{"formula": "ordered AgIn0.5Ga0.5S2", "sg": "No. 82", "case": "+1.8% shear strain between [001] and [100]", "xc": "GGA-PBE", "hole effective mass m_h* harmonically averaged over directions [m_e]": 0.318, "strain energy per atom [meV/atom]": 0.577, "shear stress component [GPa]": 0.445}
{"formula": "PtMnSb", "sg": "No. 131", "xc": "PET-OMat-S (machine-learned potential)", "mean atomic volume [Å^3/atom]": 21, "experimental value": "PtMnSb (F-43m): volume 19.96 Å³/atom (diffraction)"}